First-principles data

At the DFT-LDA level, Rb3NbSeTe3 (space group R3m) shows a mean atomic volume of 37 A^3/atom. At the HSE12s level, β1-trinickel silicide (under +4.5% shear between [110] and [001]) (remark: without LO-TO splitting) shows a maximum zone-center phonon frequency (no LO-TO splitting) of 348 cm^-1. According to TPSS, Nb2N (space group R-3m) has a density of states within about 0.2 eV of the Fermi energy of 0.725 states/eV per atom and an average v_F of 3.981 10⁵ m/s. At the SCAN level, Be2SSe (space group P-4m2) ((100) in-plane biaxial strain of -1%) shows a mean atomic volume of 16 A^3/atom. At the DFT (r2SCAN) level, InRhZrMg (space group F-43m) shows a mean free path of electrons at room temperature of 2.822 nm. At the PET-OMat-S (machine-learned potential) level, Sn4ZnSeTe4 (space group I4mm) (remark: without LO-TO splitting) shows a maximum zone-center phonon frequency (no LO-TO splitting) of 138 cm^-1. At the optB88-vdW level, Ni5Fe (space group P4/mmm) shows a magnetization M of 0.9 Bohr magnetons per atom. According to DFT (r2SCAN), PtLaAg (space group P4/nmm) (in the MgLaPt lattice) has a ρ(300 K) of 19 micro-ohm cm. According to PET-OMat-S (machine-learned potential), CdRh2Ba (space group R-3m) has a bulk modulus B_0 of 57 GPa. According to PET-OMat-S+D3(BJ) (machine-learned potential), AgGeP (space group R3m) has a softest optical mode frequency at q = 0 (negative if unstable) of 61.06 cm^-1. According to DD-r2SCANH, AlGa4BN6 (space group R3) (+2% strain along [0001], no Poisson relaxation) has a calculated minimum direct band gap of 4.400 eV. At the DFT (r2SCAN) level, Cu2NiPt (space group P4/mmm) shows a ρ(300 K) of 6 micro-ohm cm. At the r2SCAN+rVV10 level, Ni4PtAl5 (space group P4/mmm) shows a density of states within about 0.2 eV of the Fermi energy of 0.391 states/eV per atom. According to DFT (PBEsol), OsSb2 (osmium diantimonide) (space group Pnnm) has a mean atomic volume of 21 A^3/atom. Measurements on OsSb2 (Pnnm) find a volume of 21.24 Å³/atom (298 K, diffraction). According to DFT (PBEsol), HfNbCSn (space group P6_3mc) has a heat of formation of -0.7 eV/atom. At the PET-OMat-S (machine-learned potential) level, Ta2NbPt (space group P4/mmm) shows a softest optical mode frequency at q = 0 (negative if unstable) of 71.61 cm^-1. According to DFT (PBEsol), CuMnCa3O5 (space group Imm2) has an energy relative to the composition-weighted average of Ca3Cu2O5 and Ca3Mn2O5 in their Immm forms of -14.18 meV per atom, a polycrystalline Poisson's ratio ν (Hill average) of 0.262, a polycrystalline P-wave velocity of 6.931 km/s, an isotropic aggregate V_S of 3.938 km/s and a Debye temperature from elastic constants of 569.0 K. At the PET-OMat-S (machine-learned potential) level, CuNa2AsS4 (space group I-42m) shows a softest optical mode frequency at q = 0 (negative if unstable) of 73.20 cm^-1. At the SG4 level, TiTaN2 (space group P321) shows a heat of formation of -1.4 eV/atom. According to DFT-LDA, MgCa2TeO6 (space group C2/m) has a calculated E_g of 3.2 eV. According to MACE-MPA-0 (machine-learned potential), Al4NbEr (space group F-43m) has a mean atomic volume of 18 A^3/atom. At the DFT (PBEsol) level, SrAg5Cd (space group I-4m2) shows a density of states within about 0.2 eV of the Fermi energy of 0.412 states/eV per atom, a VRH shear modulus G of 23.73 GPa, an aggregate Young's modulus Y (VRH) of 64.63 GPa, an elastic stiffness coefficient c11 of 106.0 GPa, an elastic stiffness coefficient c12 of 75.10 GPa and an elastic stiffness coefficient c13 of 49.98 GPa. At the DFT (PBEsol) level, RhAgSe2 (space group R3m) shows a softest optical mode frequency at q = 0 (negative if unstable) of 43.29 cm^-1. At the GW (G₀W₀@PBEsol) level, rutile tin dioxide shows a calculated E_g of 2.5 eV. Measurements on it find a band gap of 3.6 eV (tetragonal). At the PET-OMat-S (machine-learned potential) level, NiCo3Si2 (space group P-4m2) shows a mean atomic volume of 12 A^3/atom. At the hybrid DFT (HSE06) level, ZnMnLa6N2 (space group I4/mmm) (remark: doubtful: the cell and its end members may not have kept one structure) shows an energy relative to the composition-weighted average of La3ZnN and La3MnN in their P4/mmm forms of 4.160 meV per atom. According to hybrid DFT (HSE06), RbMgH2F (space group P4/mmm) has a softest optical mode frequency at q = 0 (negative if unstable) of 157.5 cm^-1. According to PET-OMAD-S (machine-learned potential), cubic sodium sulfide has a VRH shear modulus G of 15.95 GPa, an aggregate Young's modulus Y (VRH) of 40.27 GPa, an elastic stiffness coefficient c11 of 50.78 GPa, an elastic stiffness coefficient c12 of 16.93 GPa, an elastic stiffness coefficient c44 of 15.34 GPa and a polycrystalline Poisson's ratio ν (Hill average) of 0.262. In experiments on it, the C11 is 81.4 GPa (antifluorite), the C12 is 33.4 GPa (antifluorite) and the C44 is 21.3 GPa (antifluorite). According to DFT (PBEsol), CoTi5 (space group Cmmm) has a calculated E_g of 0.0 eV. At the PET-MAD-S 1.6 (machine-learned potential) level, rhombohedral TaBiBa2O6 (under 5 GPa pressure) shows a mean atomic volume of 15 A^3/atom. At the DFT (r2SCAN) level, Ag3BaSi (space group I4mm) shows a mean atomic volume of 23 A^3/atom. At the DFT (PBEsol) level, TiIr2Al (space group I4/mmm) shows a density of states within about 0.2 eV of the Fermi energy of 0.245 states/eV per atom, an average v_F of 6.979 10⁵ m/s, a VRH shear modulus G of 127.5 GPa, an aggregate Young's modulus Y (VRH) of 327.1 GPa, an elastic stiffness coefficient c11 of 390.1 GPa and an elastic stiffness coefficient c12 of 195.6 GPa.